* Pb2Cd4Se3Te3 (P3m1): GLLB-SC average electron effective mass 0.29 m0
* tetragonal LiO4I (I4_1/a, #88): PBE average electron effective mass 0.65 m0
* TiSiC2 (P63mc): PBEsol average electron effective mass 0.35 m0
* GeBiSbTe4, sheet, +2% biaxial strain in its plane: PBEsol (remark: doubtful: the gap is so narrow that the bands may be inverted) average electron effective mass 0.08 m0
* TiSiO4 (Cmmm): r2SCAN+rVV10 average electron effective mass 0.90 m0
* Ca2WMoO8 (C2), -2.4% uniaxial strain along [010]: PBE (remark: doubtful) average electron effective mass 4.98 m0
* ZrSi7C8 (P3m1): WC average electron effective mass 1.02 m0
* monoclinic Au2BiAsO8 (C2, #5), uniaxial [100] strain of +3%: PW91 average electron effective mass 1.47 m0
* Na2CO3 (C2/m), +0.75% biaxial strain in the (001) plane: PBEsol+D3(BJ) average electron effective mass 0.62 m0
* monoclinic MgZn4O5 (Cm, #8): AM05 average electron effective mass 0.19 m0
* rhombohedral La4Zr3O12 (R-3, #148), (10-10) plane strained biaxially by +1.6%: PBE average electron effective mass 1.67 m0
* BaSrTi2O6 (Amm2), +1% biaxial strain in the (010) plane: PBEsol average electron effective mass 0.66 m0
* monoclinic Ga4Al2P3As3 (Cm, #8): mBJ average electron effective mass 0.16 m0
* tetragonal TeMoO6 (I4/m, #87): revPBE average electron effective mass 0.32 m0
* monoclinic LuScTa2O8 (Cm, #8): r²SCAN average electron effective mass 1.00 m0
* trigonal WMo3Se5Te3 (P3m1, #156): GLLB-SC average electron effective mass 0.70 m0
* rhombohedral PbAl2HfO6 (R32, #155): r²SCAN average electron effective mass 0.90 m0
* RbOH (Cmcm), +1.5% shear strain between [010] and [001]: r²SCAN average electron effective mass 0.45 m0
* LaScO3 (P3m1): r2SCAN+rVV10 average electron effective mass 1.02 m0
* triclinic Li3Te4TaO12 (P1, #1), (001) plane strained biaxially by -2.25%: PBE average electron effective mass 1.31 m0
* tetragonal Mg4CBr4 (I4/mmm, #139), 1.5 GPa: PBE+D3 average electron effective mass 0.14 m0
* monoclinic Ta3NbN4O4 (Cm, #8): PBEsol average electron effective mass 1.20 m0
* Sc2AlGaO6 (Cm), at 4 GPa: PBEsol average electron effective mass 0.59 m0
* GeSiN2O (P21), +1.5% biaxial strain in the (100) plane: PBE average electron effective mass 0.42 m0
* tetragonal Pb2ZrTiO6 (P4/mmm, #123): PBE+U (remark: doubtful) average electron effective mass 0.88 m0
* Ga2SeS, sheet, -1% uniaxial strain along a shortest lattice vector: revTPSS average electron effective mass 0.20 m0
* monoclinic Mg2CdHgTe4 (Cm, #8), (001) plane strained biaxially by -0.75%: PBEsol average electron effective mass 0.10 m0
* orthorhombic SrPbTi2O6 (Pmm2, #25): PBE+U (remark: doubtful) average electron effective mass 0.73 m0
* Mo2SSe2Te (P3m1): rSCAN average electron effective mass 0.57 m0
* rhombohedral CaMgPBr (R3m, #160): PBE+D3(BJ) average electron effective mass 0.50 m0
* wurtzite InP (P63mc), +4.5% uniaxial strain along [0001], other dimensions held: PBEsol (remark: doubtful: the gap is so narrow that the bands may be inverted) average electron effective mass 0.03 m0 [lab value: InP (P63mc): electron mass 0.078 m_e (nanostructure, along c, magneto-photoluminescence up to 29 T)]
* tetragonal Cu6TaVSe8 (P-4m2, #115), (001) plane strained biaxially by +1%: PBEsol average electron effective mass 1.34 m0